DFT results

Q: What does PBE give for grattarolaite (Fe3PO7) in R3m (-1.2% biaxial strain in the (0001) plane) (remark: not the ground state)?
A: The magnetic moment is 1.4 μB per atom.

Task: estimate the PBEsol result for a freestanding sheet of WTeSe.
Answer: lowest optical phonon at the zone centre (negative if imaginary) 140.3 cm⁻¹

Q: What does SevenNet-0 (machine-learned potential) give for EuCd2Ag3 intermetallic in Cmmm?
A: The formation energy is -0.3 eV per atom.

Q: What does SCAN give for Pb3CdS2Te2 in P4/mmm (remark: doubtful: it includes the strain energy of another functional's geometry)?
A: The formation energy is -0.4 eV per atom.

Q: What does PBEsol give for sodium arsenide (NaAs) in P212121 (external pressure of 2 GPa)?
A: The lattice constant a is 5.796 Å, the density is 3.645 g/cm³, the mean distance to the nearest neighbour is 2.653 Å, the shortest distance from Na to its first shell of neighbours is 2.854 Å, the longest distance from Na to its first shell of neighbours is 3.191 Å and the change in volume is -6.572 %.

Q: What does PBEsol give for defect chalcopyrite HgAl2Se4 (remark: without LO-TO splitting)?
A: The highest zone-center phonon is 372 cm⁻¹.

Q: What does PBE give for bismuth indium gallium oxide (BiInGa2O6) in R3?
A: The formation energy is -1.5 eV per atom.

Q: What does PBEsol give for delafossite LuAgO2 ([11-20] axis strained uniaxially by +0.5%)?
A: The lowest optical phonon at the zone centre (negative if imaginary) is 77.94 cm⁻¹, the mean electronic relative permittivity is 5.367 and the long-wavelength refractive index (mean over directions) is 2.317.

Task: estimate the PBEsol result for diamond cubic Si.
Answer: shear modulus (Hill average) 61.83 GPa, Young's modulus (Hill average) 152.1 GPa, elastic constant C11 156.8 GPa, elastic constant C12 62.36 GPa and elastic constant C44 74.09 GPa
Measurements on Si (Fd-3m) find a shear modulus of 67 GPa (polycrystal, 298 K), a Young's modulus of 160 GPa (298 K), a C11 of 166 GPa (diamond, single crystal, pure), a C12 of 63.93 GPa (diamond, 298 K, p-type, 410 ohm cm, ultrasound) and a C44 of 79.6 GPa (diamond, single crystal, pure).

Q: What does GW (G₀W₀@PBEsol) give for ilmenite-type LiTaO3 in R-3?
A: The calculated band gap is 6.4 eV.
Experiment gives LiTaO3 (R3c) a band gap of 4.8 eV.

Task: estimate the PBE result for Al2PBr in R-3m (external pressure of 2 GPa).
Answer: density of states within about 0.2 eV of the Fermi level 0.431 states/eV per atom

Task: estimate the HSE06@PBE result for cubic K2Sn2O3.
Answer: calculated band gap 1.8 eV

Task: estimate the PBE result for LaMnNi4Sn in P63/mmc.
Answer: lattice constant a 4.988 Å and lattice constant c 20.14 Å

Task: estimate the SCAN result for Mo5RuAl2 intermetallic in P-4m2 (remark: doubtful).
Answer: density of states within about 0.2 eV of the Fermi level 0.553 states/eV per atom

Q: What does PBE give for cesium strontium bromide (CsSrBr3) in P1?
A: The lattice constant a is 6.027 Å, the lattice constant b is 6.028 Å, the lattice constant c is 6.028 Å, the density is 3.490 g/cm³ and the mean distance to the nearest neighbour is 3.239 Å.

Q: What does r2SCAN give for tetragonal perovskite PbVO3 ((110) in-plane biaxial strain of +0.8%)?
A: The volume is 14 Å³ per atom.
As measured, unstrained PbVO3 (P4mm) has a volume of 13.49 Å³/atom (293 K, diffraction).

Q: What does PBE give for lithium tungsten oxide (Li8WO6) in R-3 ((0001) in-plane biaxial strain of -3%) (remark: doubtful)?
A: The density of states within about 0.4 eV of the Fermi level is 0.430 states/eV per atom.

Q: What does LDA+U give for ZrSi2GeO8 in P-1?
A: The electron effective mass is 0.58 electron masses.

Q: What does LAK give for TaSiC2 in P3m1 (remark: doubtful: it includes the strain energy of another functional's geometry)?
A: The formation energy is -0.1 eV per atom.

Task: estimate the r2SCAN0 result for indium scandium oxide (InScO3) in P63/mmc ((0001) in-plane biaxial strain of +1%).
Answer: calculated band gap 5.0 eV

Q: What does PBE give for Ge5SiN8 in Pm (+1.5% uniaxial strain along [010])?
A: The energy relative to the unstrained cell is 3.054 meV/atom and the uniaxial stress, positive in tension is 5.388 GPa.

Task: estimate the SevenNet-l3i5 (machine-learned potential) result for hcp Pd.
Answer: bulk modulus 164 GPa
As measured, Pd (Fm-3m) has a bulk modulus of 180.8 GPa (298 K, isothermal).

Task: estimate the PBE+D4 result for LiICl2 in R-3m (external pressure of 3 GPa).
Answer: volume 26 Å³ per atom

Task: estimate the PBEsol result for ordered Sc0.75Al0.25N in Cmmm ((001) in-plane biaxial strain of -0.8%).
Answer: longest distance from Sc to its first shell of neighbours 2.238 Å and strain normal to the (001) plane 0.404 %

Task: estimate the HSE06@PBE result for thortveitite-type In2Ge2O7 in C2/m.
Answer: calculated smallest direct gap 3.405 eV
In the lab, it shows a band gap of 4.43 eV.

Q: What does PBE give for LaAgO2 in P63/mmc (at 10 GPa)?
A: The mean electronic relative permittivity is 4.955, the long-wavelength refractive index (mean over directions) is 2.226 and the birefringence (extraordinary less ordinary index) is -0.084.

Task: estimate the mBJ result for ordered HgSe0.5Te0.5 in P-4m2.
Answer: calculated band gap 0.0 eV

Q: What does r2SCAN give for MgNbC2 in P4/mmm?
A: The calculated band gap is 0.0 eV.

Task: estimate the GW (G₀W₀@PBE) result for cubic BaTiO3 in Pm-3m.
Answer: calculated band gap 3.0 eV
When it is measured, the band gap is 3.41 eV (thermal gap from high-temperature equilibrium conductivity (above 600 C), conductivity minimum vs PO2).

Q: What does PET-OMat-S (machine-learned potential) give for NiFe intermetallic in R-3m?
A: The formation energy is 0.0 eV per atom.

Task: estimate the WC result for BaAl4 intermetallic in I4/mmm (external pressure of 4 GPa).
Answer: density of states within about 0.2 eV of the Fermi level 0.262 states/eV per atom

Task: estimate the revPBE result for HfWO5 in I4mm.
Answer: calculated smallest direct gap 1.479 eV